Formula, Space group, Theory, V/N [A^3/atom], experimental value
HgNi2Se3, P-3m1, r²SCAN, 19, -
Pb2WO5, C2/m, r²SCAN, 18, -
Ta5GaSn2, I4/mcm, GGA-PBEsol, 18, -
monoclinic yttrium orthoniobate, -, r²SCAN, 12, volume 12.22 Å³/atom (diffraction)